Computed values

compound; space group; case; functional; remark; result; experiment
MnPt2Se6; C2/m; spins ferromagnetic; DFT (LDA); -; maximum site-projected spin moment 2.966 μ_B; -
FeNbGe2 (iron niobium germanide); Pmmn; spins up-down-up-down; WC; -; "maximum site-projected spin moment 1.962 μ_B; relative energy ΔE (FM start = 0) 361.2 meV per Fe atom"; -
Ti-Mn-Ru-Al compound TiMnRuAl; F-43m; spins tetrahedral; BLYP; -; maximum site-projected spin moment 1.751 μ_B; -
Li2NiO2 (lithium nickel oxide); P-3m1; spins 120° spiral; DFT (LDA); -; "maximum site-projected spin moment 1.446 μ_B; energy relative to the FM-initialized state 50.32 meV per Ni atom"; -
Rb2UBr6 (rubidium uranium bromide); Fm-3m; -; LDA+U; -; maximum site-projected spin moment 2.103 μ_B; -
F3H6O3V; R3m; at 1.5 GPa; hybrid DFT (HSE06); -; maximum site-projected spin moment 1.535 μ_B; -
CsK2MnS4 (cesium potassium manganese sulfide); I-42m; -; DFT-PBEsol; -; maximum site-projected spin moment 1.634 μ_B; -
Ba2CoO6P; Fm-3m; spins alternating (001) planes; TASK; -; maximum site-projected spin moment 2.963 μ_B; -
ReO3-type ferric fluoride; Pm-3m; spins up-down-up-down; OFR2; -; "maximum site-projected spin moment 4.166 μ_B; relative energy ΔE (FM start = 0) -118.4 meV per Fe atom"; FeF3 (pyrochlore, Fd-3m): ordered moment = 3.32 μB (for Fe, neutron diffraction)
Mn5Te4; I4/m; spins ferromagnetic; hybrid DFT (HSE06); -; maximum site-projected spin moment 4.408 μ_B; -
chromium monocarbide; Fm-3m; -2% biaxial strain in the (001) plane; AM05; doubtful; maximum site-projected spin moment 0.000 μ_B; -
MgMnF6 (magnesium manganese fluoride); P312; -; hybrid DFT (HSE06); -; maximum site-projected spin moment 2.865 μ_B; -
double perovskite La2LiO6Ru; -; +2% uniaxial strain along [100]; AM05; -; maximum site-projected spin moment 1.816 μ_B; unstrained La2LiO6Ru (P21/c): ordered moment = 2.2 μB (for Ru, give or take 0.2, by neutron diffraction)
CoMnVS4 (cobalt manganese vanadium sulfide); Cm; spins parallel; DFT-PBEsol; -; "maximum site-projected spin moment 1.175 μ_B; D(E) averaged from about 0.4 eV below to about 0.4 eV above EF 0.576 states/eV per atom; spin polarization P close to the Fermi level -10.04 %"; -
gadolinium oxide fluoride; Cmme; -; DFT-PBEsol; -; maximum site-projected spin moment 6.782 μ_B; -
KSmS2; R-3m; -; hybrid DFT (HSE06); -; maximum site-projected spin moment 5.156 μ_B; -
disodium hexafluoroiridate; P-31m; -; MS-B86bl; -; maximum site-projected spin moment 0.747 μ_B; -
Sc8Mn3SnN2 (scandium manganese tin nitride); Amm2; on the lattice of Sc8SnGe3N2; HISS; -; maximum site-projected spin moment 4.401 μ_B; -
F6InSbV; P3; spins 120° spiral; rev-vdW-DF2; -; "maximum site-projected spin moment 2.587 μ_B; ΔE vs. the state converged from a ferromagnetic initial guess 0.124 meV per V atom"; -
Li2MnCl4; I-42m; +2.4% biaxial strain in the (001) plane, other dimensions held; WC; -; maximum site-projected spin moment 4.288 μ_B; -
C2CdNiO6; R-3; -; r²SCAN+rVV10; -; maximum site-projected spin moment 1.714 μ_B; -
FeO6Rb2Se2; R-3m; on the lattice of K2FeSe2O6; DFT (r2SCAN); -; maximum site-projected spin moment 3.579 μ_B; -
C10H10FeN4O10; P-1; at 4.5 GPa; r²SCAN+rVV10; doubtful: the cells may be in different spin or electronic states, so their differences needn't come from the stated change; maximum site-projected spin moment 3.583 μ_B; -
Ba2CePuO6 (barium cerium plutonium oxide); Fm-3m; -; MGGAC; -; maximum site-projected spin moment 3.845 μ_B; -
TiRhCoGe (titanium rhodium cobalt germanide); R3m; -1.6% biaxial strain in the (0001) plane; hybrid DFT (HSE06); -; maximum site-projected spin moment 1.744 μ_B; -
manganese monoselenide; R-3m; -; DFT-PBEsol; -; maximum site-projected spin moment 4.081 μ_B; -
K2LiCrH6 (potassium lithium chromium hydride); P-3m1; -; mTASK; -; maximum site-projected spin moment 3.288 μ_B; -
ordered Sr0.5Ca0.5Ni2F6; C2/m; -; DFT (r2SCAN); -; maximum site-projected spin moment 1.756 μ_B; -
C2CuK2O6; Fdd2; at 9 GPa; HISS; -; maximum site-projected spin moment 0.772 μ_B; -
MnMoAs2; Pmn21; spins 90° spiral; DFT (LDA); -; "maximum site-projected spin moment 1.884 μ_B; E − E(FM start) 119.3 meV per Mn atom"; -
UAuP2 (uranium gold phosphide); I4/mmm; -; hybrid DFT (HSE06); doubtful; maximum site-projected spin moment 1.774 μ_B; -
C12H24MnN6O2S4; P2_1/c; at 4 GPa; r²SCAN+rVV10; -; maximum site-projected spin moment 4.254 μ_B; -